revPBE gives CdNiY2Mg (Cmmm) an average DOS within approximately ±0.2 eV of the Fermi level of 0.862 states/eV per atom.
GGA-PBE gives a freestanding sheet of Sn2VS6 (biaxially strained in plane by +2%) (remark: doubtful) an average DOS within approximately ±0.2 eV of the Fermi level of 0.433 states/eV per atom, a strain energy per atom of 7.662 meV per atom and an avg. in-plane σ_2D (tension > 0) of 1.478 N/m.
GGA-PBEsol gives ReMo2 (Fmmm) an average DOS within approximately ±0.2 eV of the Fermi level of 0.875 states/eV per atom and an avg. Fermi velocity v_F of 6.567 10⁵ m/s.
GGA-PBEsol gives MgLi4 (C2/m) (under biaxial strain of +3% in the (001) plane) an average DOS within approximately ±0.2 eV of the Fermi level of 0.503 states/eV per atom, a strain energy per atom of 3.559 meV per atom and an average in-plane normal stress (+ tensile, − compressive) of 1.066 GPa.
GGA-PBE predicts that Sn2Ag3Cu3 (P4mm) (under biaxial strain of -4.5% in the (001) plane) has an average DOS within approximately ±0.2 eV of the Fermi level of 0.282 states/eV per atom and an average in-plane normal stress (+ tensile, − compressive) of -2.101 GPa.
LDA gives Nb3Hf2 (Fmmm) (under biaxial strain of -0.75% in the (100) plane) an average DOS within approximately ±0.2 eV of the Fermi level of 1.597 states/eV per atom.
GGA-PBEsol gives Co2LaB2 (I4/mmm) an average DOS within approximately ±0.2 eV of the Fermi level of 0.437 states/eV per atom.
rSCAN gives a sheet of VWS2Se2 (on the lattice of NbWS2Se2) an average DOS within approximately ±0.2 eV of the Fermi level of 0.517 states/eV per atom.
GGA-PBE predicts that NbRh3 (Pm-3m) has an average DOS within approximately ±0.2 eV of the Fermi level of 0.551 states/eV per atom and an avg. Fermi velocity v_F of 5.312 10⁵ m/s.
revTPSS gives Ta3Al5 (P4/mmm) an average DOS within approximately ±0.2 eV of the Fermi level of 0.426 states/eV per atom.
GGA-PBE predicts that RhCo (R-3m) (+1% uniaxial strain along [11-20]) has an average DOS within approximately ±0.2 eV of the Fermi level of 1.484 states/eV per atom, an avg. Fermi velocity v_F of 3.445 10⁵ m/s, a spin polarisation in the vicinity of the Fermi level of -32.36 %, a largest atomic spin magnetic moment of 1.912 μ_B, a strain energy per atom of 1.115 meV per atom and a uniaxial stress (tension positive) of 2.869 GPa.
vdW-DF-cx gives YNi2B2C (yttrium nickel borocarbide) (I4/mmm) (under biaxial strain of -1% in the (001) plane) an average DOS within approximately ±0.2 eV of the Fermi level of 0.488 states/eV per atom, a strain energy per atom of 2.131 meV per atom and an average in-plane normal stress (+ tensile, − compressive) of -3.245 GPa.
GGA-PBE predicts that YN (yttrium(III) nitride) (Fm-3m) (same cell size and shape as ScN) (remark: doubtful) has an average DOS within approximately ±0.2 eV of the Fermi level of 0.044 states/eV per atom.
GGA-PBE gives YP (yttrium(III) phosphide) (Fm-3m) (same cell size and shape as YAs) an average DOS within approximately ±0.2 eV of the Fermi level of 0.095 states/eV per atom, a Voigt–Reuss–Hill shear modulus of 49.91 GPa, a polycrystalline Young's modulus (Hill) of 117.8 GPa, an elastic stiffness constant C11 of 137.2 GPa, an elastic stiffness constant C12 of 23.43 GPa and an elastic stiffness constant C44 of 45.73 GPa.
LDA predicts that Ge (germanium) (Ia-3) has an average DOS within approximately ±0.2 eV of the Fermi level of 0.187 states/eV per atom.
GGA-PBEsol predicts that Al2NiNb (I-4m2) (+4.5% [110]/[001] shear strain) has an average DOS within approximately ±0.2 eV of the Fermi level of 0.835 states/eV per atom, an avg. Fermi velocity v_F of 2.911 10⁵ m/s, a strain energy per atom of 4.282 meV per atom and a shearing stress (τ) of 2.192 GPa.
GGA-PBEsol predicts that Mn2ZnAl (P4/mmm) (+1.6% uniaxial strain along [001]) has an average DOS within approximately ±0.2 eV of the Fermi level of 0.686 states/eV per atom, an avg. Fermi velocity v_F of 3.768 10⁵ m/s, a spin polarisation in the vicinity of the Fermi level of -44.72 %, a largest atomic spin magnetic moment of 2.468 μ_B, a strain energy per atom of 0.906 meV per atom and a uniaxial stress (tension positive) of 1.685 GPa.
r2SCAN+rVV10 predicts that Si3CSn2 (P3m1) has an average DOS within approximately ±0.2 eV of the Fermi level of 0.284 states/eV per atom.
GGA-PBEsol gives B8 FeO (P63/mmc) an average DOS within approximately ±0.2 eV of the Fermi level of 0.785 states/eV per atom, an avg. Fermi velocity v_F of 1.882 10⁵ m/s and a largest atomic spin magnetic moment of 3.346 μ_B. When FeO (Fm-3m) is measured, the ordered moment is 4.03 μB (for Fe, for the composition Fe₀.₉₉O, at 8 K, by neutron diffraction, on a powder).
LAK predicts that CdCaGe (P-62m) (remark: doubtful) has an average DOS within approximately ±0.2 eV of the Fermi level of 0.031 states/eV per atom.
r²SCAN gives ZrHf3C3O (Pmmm) an average DOS within approximately ±0.2 eV of the Fermi level of 0.183 states/eV per atom.
r2SCAN+rVV10 gives Ge3N2 (R3m) an average DOS within approximately ±0.2 eV of the Fermi level of 0.228 states/eV per atom.
LDA predicts that ordered Ga0.5Al0.5P0.5Sb0.5 (R3m) (remark: doubtful) has an average DOS within approximately ±0.2 eV of the Fermi level of 0.030 states/eV per atom.
GGA-PBEsol predicts that Cu (Fm-3m) has an average DOS within approximately ±0.2 eV of the Fermi level of 0.296 states/eV per atom, an avg. Fermi velocity v_F of 10.98 10⁵ m/s, a Voigt–Reuss–Hill shear modulus of 58.59 GPa, a polycrystalline Young's modulus (Hill) of 157.1 GPa, an elastic stiffness constant C11 of 204.3 GPa and an elastic stiffness constant C44 of 91.67 GPa. When Cu (Fm-3m) is measured, the shear modulus is 46 GPa (99.90% pure), the Young's modulus is 123 GPa (approximate), the C11 is 168.4 GPa (cubic, single crystal, 298 K) and the C44 is 75 GPa (from elastic measurements).